Simulation summary

Within GGA-PBEsol, MoO₉W₂ (space group P-3m1) (-1.2% equibiaxial strain in (11-20)) is found to have a mean atomic volume of 13.5 A^3/atom. Within r2SCAN+rVV10, ordered Mo₀.₇₅W₀.₂₅Se₂ (space group Imm2) is found to have a mean atomic volume of 20.8 A^3/atom. ordered Sn₀.₅Ge₀.₅Se₂ (space group P-3m1) was studied in PBE+D3, where its mean atomic volume equals 24.6 A^3/atom. Within r²SCAN, HfTiSi2 (space group R-3m) is found to have a mean atomic volume of 17.7 A^3/atom. Within MACE-MPA-0 (machine-learned potential), CaO₆SrZr₂ (space group Pmm2) is found to have a mean atomic volume of 14.9 A^3/atom. Within GGA-PBEsol, AgAu₄In (space group R3) (+1% equibiaxial strain in (0001)) is found to have a mean atomic volume of 17.8 A^3/atom. Ba₂NbO₆Sc (space group P4/mmm) was studied in MACE-MPA-0 (machine-learned potential), where its mean atomic volume equals 14.6 A^3/atom. Ag₅Cu₂In₃ (space group Pm) was studied in MACE-MPA-0 (machine-learned potential), where its mean atomic volume equals 19.3 A^3/atom. B₂CoPd₅Tl₂ (space group P4/mbm) was studied in GGA-PBE, where its mean atomic volume equals 15.1 A^3/atom. BaO₆PbTi₂ (space group P4/mmm) was studied in GGA-PBEsol, where its mean atomic volume equals 12.3 A^3/atom. Within GGA-PBEsol, Ca₃P₂ (space group P-3m1) is found to have a mean atomic volume of 25.3 A^3/atom. nickeline (AsNi) was studied in vdW-DF2, where its mean atomic volume equals 16.2 A^3/atom. Experimentally, it has a volume of 14.07 Å³/atom (diffraction). Within GGA-PBEsol, HfMoN₂Ru₂ (space group P4mm) is found to have a mean atomic volume of 12.4 A^3/atom. Hf₂N₇Zr₅ (space group C2/m) (-2.4% equibiaxial strain in (010)) was studied in GGA-PBEsol, where its mean atomic volume equals 11.3 A^3/atom. AuCu₄In₃ (space group P-6m2) was studied in GGA-PBEsol, where its mean atomic volume equals 17.1 A^3/atom. Nb3Mo3PtAl (space group R3) was studied in GGA-PBE, where its mean atomic volume equals 16.4 A^3/atom.